First-principles data

Calculations on Cu3AsS3Se (Cm) ((010) in-plane biaxial strain of -1.5%) with DFT-HSE06 (remark: doubtful) yield a calculated E_g (direct) of 0.733 eV. Calculations on V2Ru (P-3m1) with WC yield a density of states within about 0.2 eV of the Fermi energy of 0.749 states/eV per atom and a Fermi velocity averaged over the Fermi surface of 4.310 10⁵ m/s. Calculations on Pb5Mg2Se2Te5 (R3m) ((0001) in-plane biaxial strain of +1%) with DFT-HSE06 yield a lattice strain Δd/d_0 of the (0001) planes of -0.960 %. Calculations on CaMgAg2Au3 (C2) with DFT-HSE06 yield an atomic volume of 19.9 Å³/atom. With HSE06+D3(BJ), we obtain for NbSn2SSe5 (P3m1) (at 6 gigapascals) a density of states within about 0.2 eV of the Fermi energy of 0.188 states/eV per atom. With MACE-MPA-0 (machine-learned potential), we obtain for Ca2Au4GaGe3 (P-4m2) an elastic constant C44 of 18.40 GPa, a ν (Hill average) of 0.393, a longitudinal sound velocity v_l (polycrystalline) of 3.184 km/s, a transverse acoustic velocity v_T in polycrystalline form of 1.338 km/s and a Debye temperature from elastic constants of 162.6 K. Calculations on CrGaBr2F (P4/mmm) (spin polarisation off) with DFT-PBEsol yield a calculated bandgap of 0.00 eV. With DFT-PBEsol, we obtain for Fr2NiF6 (Fm-3m) a calculated E_g (direct) of 1.720 eV. With r²SCAN+D3(BJ), we obtain for NbSn2S2Se4 (P3m1) ((0001) in-plane biaxial strain of -2.4%) a lattice parameter a of 3.517 angstrom, a unit-cell edge length c of 19.29 angstrom, a volumetric mass density of 5.710 g cm⁻³, a mean nearest-neighbour distance of 2.630 angstrom, a shortest Se–X distance (X in the first shell) of 2.679 angstrom and a longest center-to-vertex distance in the Se coordination polyhedron of 3.506 angstrom. With SevenNet-0 (machine-learned potential), we obtain for RbNa2Au3BiP (R3m) (remark: doubtful: it relaxed to a cell whose proportions differ from the given one's by over 8%) a bulk modulus of 19 GPa. With DFT-PBEsol, we obtain for FeNiMn2O6 (R3) (remark: not the ground state; doubtful: the cell isn't fully relaxed) a net magnetic moment μ of 1.04 Bohr magnetons per atom. Calculations on CuSiP2 (I-42d) with DFT-r2SCAN yield an atomic volume of 17.7 Å³/atom. Calculations on CoCuAuAgSn4 (Cm) with DFT-r2SCAN yield an E_f of 0.01 eV per atom. Calculations on TaWNbC3 (P3m1) with mBEEF yield a density of states within about 0.2 eV of the Fermi energy of 0.384 states/eV per atom. With DFT (LDA), we obtain for FeIr4Mg3 (P4/mmm) an E_f of -0.20 eV per atom. Calculations on Na2Zn2AsP (P-4m2) with DFT-HSE06 yield a calculated bandgap of 1.10 eV. Calculations on WTa2S2Se2Te2 (P3m1) with r²SCAN+rVV10 yield a density of states within about 0.4 eV of the Fermi energy of 0.558 states/eV per atom. With DFT-HSE06, we obtain for TiRuRhAl (F-43m) (-1.2% biaxial strain in the (110) plane) (remark: doubtful) a calculated bandgap of 0.44 eV. With r²SCAN+rVV10, we obtain for HRhS2 (Pmn21) a direction-averaged hole mass m_h (harmonic mean) of 0.884 mₑ. With B3PW91, we obtain for open-framework Si (Si24) a calculated E_g (direct) of 1.595 eV. As measured, it has a smallest direct gap of 1.51 eV (single crystal, optical absorption). Calculations on V3Co (Pm-3n) (+2% uniaxial strain along [110]) with DFT-HSE06 yield a calculated bandgap of 0.00 eV. With DFT-r2SCAN, we obtain for Br3F (Cmc21) (remark: doubtful) a CBM effective mass of 0.98 mₑ. Calculations on MnTaSe3 (P21/m) with DFT (LDA) yield a density of states within about 0.2 eV of the Fermi energy of 0.568 states/eV per atom and a largest on-site spin moment of 3.183 μB. With DFT (LDA), we obtain for C2H8IN (C2/m) (at 4.5 gigapascals) (remark: doubtful) a direction-averaged hole mass m_h (harmonic mean) of 1.917 mₑ.